hexagonal MnCo (space group P-6m2) was studied in PET-OMAD-S (machine-learned potential), where its V/N equals 10 Å3/atom. Within GGA-PBEsol, cubic LiYAuTl (space group F-43m) is found to have a V/N of 20 Å3/atom. orthorhombic ZrSi2C3 (space group Imm2) was studied in PET-OMat-S (machine-learned potential), where its V/N equals 12 Å3/atom. In experiments on unstrained Mg3BN3 (P63/mmc), the volume is 12.46 Å³/atom (diffraction). tetragonal magnesium boronitride (space group P4/mmm) (-2% biaxial strain in the (001) plane) was studied in LDA, where its V/N equals 10 Å3/atom. tetragonal Al3NAs2 (space group I-4m2) (+1.5% biaxial strain in the (001) plane) was studied in r²SCAN, where its V/N equals 18 Å3/atom. In the lab, Mg2NF (I41/amd) at ambient pressure shows a volume of 11.00 Å³/atom (diffraction). L-Mg2NF (at 20 GPa) was studied in vdW-DF-C09, where its V/N equals 10 Å3/atom. In experiments on NiGe (Pnma), the volume is 13.40 Å³/atom (diffraction). Within MACE-MPA-0 (machine-learned potential), MnP-type nickel monogermanide is found to have a V/N of 14 Å3/atom. tetragonal Sr3PbSe4 (space group P4/mmm) was studied in SevenNet-0+D3(BJ) (machine-learned potential), where its V/N equals 30 Å3/atom.